Simulation summary

- BaPb2(CO3)2F2 (space group R-3m, No. 166): HSE06 calculated electronic band gap 5.4 eV
- Sr2Zn3Ge (space group Pmm2): r2SCAN+rVV10 B0 47 GPa
- Mg2CdSeS2 (space group Cmc21, No. 36): HSE06 atomic volume 25 Å³/atom
- Ba2SrUO6 (space group P21/c): r2SCAN+rVV10 atomic volume 17 Å³/atom
- FePd2Au (space group P4/mmm, No. 123): OFR2 atomic volume 15 Å³/atom
- Sr3MgAu3 (space group C2/m, No. 12), (201) surface: r2SCAN work function φ 2.5 eV
- Ag2HgGeSe2S2 (space group P1, No. 1), elements: metals: r2SCAN+rVV10 lowest E_f (antisite pair) 0.16 eV
- ordered Sb2Se1.5S1.5 (space group Pmc21, No. 26), vanadium-on-antimony substitution: the study of a defect (r2SCAN+rVV10, against HSE06's band edges) ΔHf of the defect at EF = E_VBM + Eg/2 in its most favorable growth limit 1.30 eV
- Pd2TlTe (space group P-6m2, No. 187): r2SCAN+rVV10 density ρ 10.73 g/cc, energy relative to competing phases 43 meV atom⁻¹, atomization energy per atom 3.71 eV/atom, D(EF) 0.47 per eV per atom
- Sr3Ni2O6 (space group I4/mmm, No. 139): r2SCAN B0 124 GPa
- Cs2SiCl6 (space group Fm-3m, No. 225): r2SCAN+rVV10 formation energy from the elements -1.9 eV/atom
- YbAgS2 (space group I41/amd, No. 141), (101) surface: r2SCAN+rVV10 work function φ 5.5 eV
- AgSn2As3 (space group Cc, No. 9): r2SCAN+rVV10 B0 59 GPa
- TiV3N4 (space group Pm-3m): r2SCAN B0 281 GPa
- MgZr(BO3)2 (space group R-3, No. 148): r2SCAN formation energy from the elements -3.0 eV/atom
- double perovskite La2ZnPtO6: HSE06 atomic volume 13 Å³/atom
- Ag2HgSiSe3S (space group Cm, No. 8): HSE06 formation energy from the elements -0.4 eV/atom
- La12Ni6Ge (space group Im-3, No. 204): r2SCAN density ρ 6.65 g/cc, energy relative to competing phases 26 meV atom⁻¹, atomization energy per atom 4.44 eV/atom, D(EF) 1.06 per eV per atom
- byströmite (magnesium antimonate): r2SCAN+U+rVV10 formation energy from the elements -2.1 eV/atom [expt.: formation enthalpy -1733 kJ/mol (at 298 K, from the Gibbs energy and entropy)]
- Y7RhZr8N16 (space group P-1, No. 2): PBEsol magnetization M 0.0 μ_B/atom
- Zr27AsTe26 (space group P-6m2, No. 187), (11-20) surface: r2SCAN work function φ 3.7 eV
- BaLaAgTe3 (space group Pnma, No. 62): r2SCAN+rVV10 formation energy from the elements -1.6 eV/atom
- SnS2 (space group Fd-3m), interstitial Cl: r2SCAN, against HSE06's band edges donor ionization energy 0.43 eV, EA − EV 1.64 eV, energy separation between the deepest defect level and the nearest band edge 0.66 eV
- ilmenite-type zinc metasilicate: HSE06 formation energy from the elements -2.3 eV/atom [expt.: ZnSiO3 (phase not stated): formation enthalpy -1263 kJ/mol (298 K)]